DFT results

We ran DFT-LDA on siderite (iron(II) carbonate) (biaxial ε$_{∥}$ = +1.6%, (0001) plane) and found that its magnetization M is 0.80 μB/atom. We ran PBE+U on CsRb$_{2}$MnF$_{7}$ in #127 and found that its magnetization M is 0.27 μB/atom. We ran DFT (PBE) on antifluorite dipotassium hexabromorhenate (remark: not the ground state) and found that its magnetization M is 0.33 μB/atom. When TbCd$_{2}$Ga in #225 is calculated with DFT (PBE), the magnetization M is 1.63 μB/atom. We ran r2SCAN meta-GGA on V$_{4}$HgO$_{10}$ in #12 and found that its magnetization M is 0.07 μB/atom. When TaMnRuAl in #216 (ε$_{biax}$ = -1.5% in the (001) plane, all other strains zero) is calculated with r2SCAN meta-GGA, the magnetization M is 0.25 μB/atom. When BeCaPb2Ti in P4/nmm, No. 129 is calculated with DFT (PBE) (remark: doubtful), the magnetization M is 0.28 μB/atom. We ran r2SCAN meta-GGA on Ag8Cu3Cr2O10 in Cm and found that its magnetization M is 0.39 μB/atom. When CrMnO$_{4}$ in #65 (uniaxial [100] strain of -2.25%, laterally clamped) is calculated with DFT (PBE), the magnetization M is 0.15 μB/atom. In experiments on unstrained Mn0.5Cr0.5O2 (alloy, orthorhombically distorted rutile, CaCl2 type, Pnnm), the saturation moment per atom is 0.107 μB. We ran DFT (PBE) on Ir$_{2}$Co$_{3}$Ni in #12 (+1.2% axial strain in the [001] direction) and found that its magnetization M is 0.98 μB/atom. When sodium ferrite (NaFeO$_{2}$) in #12 (biaxial ε$_{∥}$ = +1%, (001) plane) is calculated with PBEsol+U, the magnetization M is 0.00 μB/atom. Experimentally, unstrained NaFeO2 (R-3m) has a saturation moment per atom of 1.25 μB (in a saturating field, pulsed-field magnetization to 25 T). We ran AM05 on MnS2 in Pnnm (+1.5% uniaxial strain along [100]) and found that its magnetization M is 0.00 μB/atom. When CoFe in #74 is calculated with DFT (PBE), the magnetization M is 2.09 μB/atom. As measured, CoFe (Pm-3m) has a saturation moment per atom of 2.42 μB (ordered alloy). When BiO6Sc2Ti in R32, No. 155 is calculated with SCAN, the magnetization M is 0.10 μB/atom. We ran DFT (PBEsol) on Fe$_{6}$PtNi in #123 (-1.5% axial strain in the [110] direction) and found that its magnetization M is 2.10 μB/atom. We ran DFT (PBE) on Ba$_{2}$MgIrO$_{6}$ in #225 (using the Sr$_{2}$MgIrO$_{6}$ cell parameters) and found that its magnetization M is 0.24 μB/atom. We ran DFT (PBE) on MnFeNi$_{6}$ in #123 (-0.8% axial strain in the [001] direction) and found that its magnetization M is 1.25 μB/atom. When Mn$_{2}$NiCuSb$_{2}$ in #160 (-1.6% axial strain in the [0001] direction) is calculated with DFT (PBE), the magnetization M is 1.45 μB/atom. When Mn$_{2}$Fe$_{2}$Ta$_{2}$O$_{9}$ in #165 is calculated with r2SCAN meta-GGA, the magnetization M is 0.00 μB/atom. When spinel ZnCr$_{2}$Se$_{4}$ is calculated with DFT (PBEsol), the magnetization M is 0.86 μB/atom. Experimentally, ZnCr2Se4 (Fd-3m) has a saturation moment per atom of 0.8571 μB (spinel, 2 K, magnetisation). We ran DFT (PBE) on LuNi4Cu5Zn2 in P4/mbm and found that its magnetization M is 0.00 μB/atom. We ran DFT (PBE) on Cr$_{3}$CP in #63 and found that its magnetization M is 0.00 μB/atom. When ordered Ta$_{1.5}$Nb$_{0.5}$CrN$_{3}$ in #6 (ferromagnetic (001) sheets with alternating magnetization) is calculated with r2SCAN meta-GGA, the magnetization M is 0.00 μB/atom. We ran PW91 on CsCl-type NiMn (-1.5% axial strain in the [111] direction) and found that its magnetization M is 2.16 μB/atom.